DFT results

crystal  symmetry  case  functional  remark  result  measured
CaLiP  P-62m  (0001)-plane biaxial strain: +2%  rSCAN  -  mean electron effective mass 0.39 m_e  -
ZrVSi2  Pmmm  -  PBE  doubtful  mean Fermi velocity 3.536 10⁵ m/s  -
TaW2  Fmmm  -  PET-OMat-S (machine-learned potential)  -  volume 16.8 Å³/atom  -
wurtzite AlP  -  +2% axial strain in the [1-100] direction  PBE  -  lattice constant a 3.940 Å; lattice constant c 6.360 Å; density 2.281 g/cm³; mean distance to the nearest neighbour 2.388 Å; shortest distance from P to its first shell of neighbours 2.388 Å; longest distance from P to its first shell of neighbours 2.403 Å  unstrained AlP (zincblende, F-43m): density = 2.42 g/cm³ (298 K)
C3O8Si  P3m1  -  SevenNet-l3i5 (machine-learned potential)  doubtful: it relaxed to a cell whose proportions differ from the given one's by over 8%  volume 17.1 Å³/atom  -
Ag5CuSn2  Pm  -  PET-MAD-S 1.6 (machine-learned potential)  -  volume 18.1 Å³/atom  -
Si3As4  P31c  -3.6% biaxial strain in the (0001) plane, other dimensions held  PBEsol  -  mean in-plane stress, positive in tension -4.148 GPa  -
MgCoTe4  P21/c  -  PBEsol  -  density of states within about 0.4 eV of the Fermi level 0.446 states/eV per atom; spin polarisation near the Fermi level 15.55 %; largest spin moment on one atom 0.589 μB  -
CSi11  C2  -  LDA  doubtful: the gap is so narrow that the bands may be inverted  hole mass (harmonic mean over directions) 0.245 m_e  -
CuO  P6_3/mmc  (0001)-plane biaxial strain: +3%  PBE+D3(BJ)  -  volume 12.7 Å³/atom  unstrained CuO (C2/c): volume = 10.13 Å³/atom (diffraction)
SbTaAs2Cl2  P3m1  at 2 GPa  PBE+D3(BJ)  -  density of states within about 0.2 eV of the Fermi level 0.765 states/eV per atom  -
Ni8In3Bi  P-6m2  at 6 GPa  PBEsol  -  density of states within about 0.4 eV of the Fermi level 0.705 states/eV per atom  -